formula; space group; case; theory; remark; ω_max(Γ) [cm-1]; expt.
Pb₃GeSe₄; No. 166; -; PBEsol; without LO-TO splitting; 166; -
LaY₂Mg₃; No. 123; keeping the Mg₃Y₂Sc lattice; HSE06; without LO-TO splitting; 247; -
tetrapalladium sulfide; No. 114; uniaxial [100] strain of +1.2%; PBEsol; without LO-TO splitting; 322; -
rhombohedral lanthanum aluminium oxide; No. 167; uniaxial [0001] strain of -0.8%; PBEsol; without LO-TO splitting; 756; -
α-V2O5; Pmmn; +1% biaxial strain in the (001) plane, other dimensions held; r2SCAN; without LO-TO splitting; 1050; unstrained V2O5 (Pmmn): highest zone-centre phonon 992 cm⁻¹ (Raman spectroscopy)
EuOH; No. 166; -4.5% biaxial strain parallel to (0001); optPBE-vdW; without LO-TO splitting; 953; -
In₂Mg₆Ca; No. 123; -; HSE06; without LO-TO splitting; 244; -
Ba2GaO3Br; P4/nmm; -; PBEsol; without LO-TO splitting; 592; -
CsCl-type AlIr; -; uniaxial [001] strain of -1.5%; PBEsol; without LO-TO splitting; 298; -
HgHf₂I₂Br₂; No. 12; -; LDA; "doubtful: it relaxed to a cell whose proportions differ from the given one's by over 8%; without LO-TO splitting"; 204; -
chalcopyrite zinc tin diphosphide; No. 122; uniaxial [001] strain of +0.8%; PET-OMat-S (machine-learned potential); without LO-TO splitting; 341; -
ZnMgLi₂N₂; No. 160; -; r2SCAN; without LO-TO splitting; 567; -